Compound	Space group	System	Theory	Remark	Result	experimental value
(0001)-oriented corundum V₂O₃ surface	-	d_slab = 4.7 Å	PBEsol+U	-	work function Φ 2.9 eV	V2O3 (R-3c): work function = 4.9 eV (average for clean surface)
K₃ClI₂	P3̄m1	iodine-site sulfur (S_I), 1 out of 8	LDA	-	total spin magnetic moment of the cell 1 Bohr magnetons; max. atomic spin moment ms 0.859 Bohr magnetons	-
(112̄0)-oriented ZnSiN₂ surface	R3̄m	d_slab = 4.3 Å	revPBE+D3(BJ)	doubtful: the cell's symmetry or starting geometry may have kept it from a lower structure	work function Φ 4.1 eV	-
D022 VPt3	I4/mmm	-	PBE	-	magnetic moment per atom 0.1 μB per atom	saturation moment per atom = 0.025 μB (4.2 K, high-field magnetization to 150 kOe)
InGaO₃	R3̄	neutral vacancy on the indium sublattice (V_In), supercell size: 40 atoms	PBE	-	total spin magnetic moment of the cell 3 Bohr magnetons; max. atomic spin moment ms 0.435 Bohr magnetons	-
YGaAlN₃	Cm	aluminum-site tin (Sn_Al), 1 out of 6	PBE	-	lattice parameter along the a axis 5.899 angstrom; unit-cell edge length b 10.40 angstrom; lattice parameter c 5.243 angstrom; average bond length at the dopant site (4 nearest neighbors) 2.082 angstrom; relative change in mean atomic volume 2.427 %	-
CdSnO₃	C2/m	neutral vacancy on the tin sublattice (V_Sn), vs. pure elements, 30 atoms/cell	MACE-MPA-0 (machine-learned potential)	-	formation energy 9.6 eV	-
ordered ZnS₀.₄Se₀.₂Te₀.₄	Imm2	-	PBE	-	E_form -0.6 eV/atom	-
(101̄0)-oriented HfZr₂CN₂ surface	P3̄m1	d_slab = 5.6 Å	r2SCAN	doubtful: it includes the strain energy of another functional's geometry	specific surface energy 2.9 J/m2	-
ordered AlAs₀.₈Sb₀.₂	I4̄m2	-	HSE06	-	theoretical electronic band gap 1.8 eV	-
(100)-oriented LaGeSn surface	I4̄m2	d_slab = 6.5 Å	PBE	-	mean density of states in a window of roughly ±0.2 eV centred on EF 0.615 states/eV per atom	-
PtPdSi	I-4m2	neutral Pd vacancy, 24-atom cell	r2SCAN	-	average outward relaxation of the first-neighbor shell around the defect -0.098 angstrom; largest atomic shift in the host crystal 0.099 angstrom	-
K2PtC2	-	(11-20) film, about 10 Å thick (on the ordered crystal's own axes), with Na for the outermost K	TPSS	-	electron affinity χ 2.8 eV	-
wurtzite AlP	P63mc	(10-10) surface, 10.0 Å film	PBEsol	-	specific surface energy 0.9 J/m2	-
Cd₃BeS₂Se₂	Cmm2	-	PBEsol	-	theoretical largest gap near EF 1.268 eV; theoretical highest occupied to lowest unoccupied eigenvalue gap 1.268 eV	-
orthorhombic GeS	-	-	HSE06@PBE	-	theoretical electronic band gap 1.7 eV	band gap = 1.77 eV (298 K)
GaS	R3̄m	gallium-site indium (In_Ga), 1 out of 14	PET-OMat-S (machine-learned potential)	doubtful: it includes the strain energy of another functional's geometry	ΔE_sub 0.3 eV	-
V4Zn5	I4/mmm	In substituting for Zn (8-fold site), 20% In	WC	doubtful: the average over energy may be far from the value at the Fermi level itself, and can even change the other way	mean density of states in a window of roughly ±0.4 eV centred on EF 0.605 states/eV per atom	-
BaScO2F	P4/mmm	-	LDA	-	theoretical electronic band gap 3.1 eV	-
MnFeGe2	P21	-	PET-OMat-S (machine-learned potential)	without LO-TO splitting	maximum zone-center phonon frequency (no LO-TO splitting) 301 1/cm	-
NbRu₂Al	P4/mmm	-	PBE	-	lattice parameter along the a axis 3.113 angstrom; lattice parameter c 6.104 angstrom; density ρ 9.039 g/cm^3; average nearest-neighbour interatomic distance 2.669 angstrom; closest atom–atom distance 2.659 angstrom	-
ordered Si₀.₅Sn₀.₅	Ama2	-	PET-OMat-S (machine-learned potential)	-	E_form 0.2 eV/atom	-
ordered Sn₀.₇₅Si₀.₂₅O₂	P2	-	MACE-MPA-0 (machine-learned potential)	-	Hill-averaged shear modulus GH 94.38 GPa; Young's modulus E in the Hill approximation 244.8 GPa; maximum phonon frequency at Γ (simulation cell) 735.4 1/cm; mixing energy relative to SnO₂ and SiO₂ in the Pbcn structure 55.50 meV atom⁻¹; ν (Hill average) 0.297; polycrystalline longitudinal elastic wave velocity vl 7.161 km s⁻¹	-
Sn₃S₅Se	Cm	freestanding sheet, 1 monolayer	PBE+D3(BJ)	-	energy of cleavage 0.3 J/m2	-
LiZn	-	(111) film, about 14 Å thick	LDA	-	mean density of states in a window of roughly ±0.2 eV centred on EF 0.407 states/eV per atom	-
wurtzite LiBr	P63mc	(10-10) surface, 7.2 Å film	PBEsol	-	average nearest-neighbour interatomic distance 2.444 angstrom; film thickness (nucleus to nucleus) 5.074 angstrom; closest atom–atom distance 2.412 angstrom	-
SnPbZrTiO₆	Pmm2	-	LDA	doubtful: it includes the strain energy of another functional's geometry	mixing energy relative to Pb₂ZrTiO₆ and Sn₂ZrTiO₆ in the P4mm structure -0.267 meV atom⁻¹	-
La₂Sb	I4/mmm	neutral vacancy on the lanthanum sublattice (V_La) (8-fold site), supercell size: 30 atoms	PBEsol	-	mean density of states in a window of roughly ±0.4 eV centred on EF 1.091 states/eV per atom	-
NiAs-type SnCu	-	-	PBE	-	mean density of states in a window of roughly ±0.2 eV centred on EF 0.316 states/eV per atom; ⟨vF⟩ 11.89 10⁵ m/s	-
ScInO3	R32	Hg substituting for In, 1 in 8	PBE	-	theoretical largest gap near EF 2.204 eV; theoretical highest occupied to lowest unoccupied eigenvalue gap 0.000 eV	-
ordered CaSe₀.₅S₀.₅	P4/mmm	-	PBEsol	-	Debye temperature from elastic constants 388.0 K	-
ordered Zn₀.₂₅Cd₀.₇₅Ge₀.₅Si₀.₅O₃	P1	-	HSE06	-	theoretical electronic band gap 3.9 eV	-